Calculated properties

| compound | space group | case | theory | remark | result | experiment |
|---|---|---|---|---|---|---|
| AgCu2Pd3 | P-3m1 | - | r2SCAN meta-GGA | - | DOS within ~0.4 eV of EF 0.483 states/eV per atom | - |
| Ge2NaO6Sc pyroxene | - | - | MACE-MPA-0 (machine-learned potential) | - | V/N 13.0 Å3/atom | volume = 12.38 Å³/atom (293 K, diffraction) |
| AsLa6P2Se3 | C2/m | neutral interstitial He, 36-atom host supercell | BEEF-vdW | - | DOS within ~0.4 eV of EF 0.462 states/eV per atom | - |
| Mg2N3Ta | C2/m | Mo substituting for Ta, sublattice concentration 1/6 | GGA-PBEsol | - | computed widest band gap in the vicinity of the Fermi level 0.831 eV; computed electronic gap between occupied and empty levels 0.000 eV | - |
| Ag4AlGa3S8 | C2 | - | GGA-PBEsol | doubtful: it relaxed to a cell whose proportions differ from the given one's by over 8% | V/N 20.9 Å3/atom | - |
| Ca6O8Pt | Fm-3m | neutral O vacancy (6-fold site), 30-atom host supercell | vdW-DF2 | - | net spin magnetisation per cell 0.000 μB; largest on-site spin moment 0.000 μB | - |
| Li2BaSiSTe2Se | Cm | - | PET-OMat-S (machine-learned potential) | - | V/N 27.9 Å3/atom | - |
| Ca2CdO3 | P-3m1 | (10-10) face, 11.7-Å-thick slab | DFT-LDA | doubtful: it includes the strain energy of another functional's geometry | surface energy 1.90 J m⁻² | - |
| Heusler Fe2MnSi | - | Be substituting for Fe, x_Be = 25% | DFT-LDA | - | DOS within ~0.4 eV of EF 0.851 states/eV per atom; spin polarization P close to the Fermi level 65.57 %; net spin magnetisation per cell 5.997 μB; largest on-site spin moment 2.142 μB | - |
| CdHgSSe | P3m1 | (11-20) surface, 8.5 Å film | DFT-LDA | - | computed bandgap energy 1.43 eV | - |
| InAu2Sb | R-3m | (11-20) surface, 6.3 Å film | r2SCAN meta-GGA | - | mean nearest-neighbor separation 2.787 Å; separation of the film's two opposite outermost atomic planes 4.442 Å; closest atom–atom distance 2.750 Å | - |
| Ni2Sb2Sr | P4/nmm | (100) face, 4.5-Å-thick slab | GGA-PBEsol | - | DOS within ~0.2 eV of EF 0.778 states/eV per atom | - |